DFT results

When W [Im-3m] is calculated with CHGNet 0.3.0 (machine-learned potential), the volume is 16 Å³/atom. In the lab, it shows a volume of 15.85 Å³/atom (diffraction). We ran MACE-MPA-0 (machine-learned potential) on NiSi4TiZr2 [Pm, monoclinic] (-4.5% biaxial strain in the (100) plane) and found that its volume is 15 Å³/atom. When Ti3Hf3Al2C4 [P-3m1] is calculated with DFT-PBEsol, the volume is 14 Å³/atom. When CoPdRuSi6 [Imm2, orthorhombic] is calculated with DFT-PBEsol, the volume is 14 Å³/atom. When CSiTaZr [R3m, rhombohedral] is calculated with MACE-MPA-0 (machine-learned potential), the volume is 15 Å³/atom. When ordered Sn0.125Si0.375Ge0.5 [Amm2, orthorhombic] is calculated with GFN1-xTB (tight binding), the volume is 24 Å³/atom. We ran DFT-PBEsol on AlB2N4Sc [P3m1, trigonal] and found that its volume is 9 Å³/atom. When Hg3Zn5S8 [P3m1] is calculated with MACE-MPA-0 (machine-learned potential), the volume is 23 Å³/atom. When HfIn [Pm-3m, cubic] is calculated with DFT (r2SCAN), the volume is 22 Å³/atom. When Co4NiSi10 [Immm, orthorhombic] (at 4 GPa) is calculated with GFN1-xTB (tight binding), the volume is 14 Å³/atom. We ran DFT (LDA) on BrCs2I5Si [I4mm, tetragonal] and found that its volume is 37 Å³/atom. We ran rev-vdW-DF2 on CdO4Sn3 [P4mm, tetragonal] and found that its volume is 18 Å³/atom.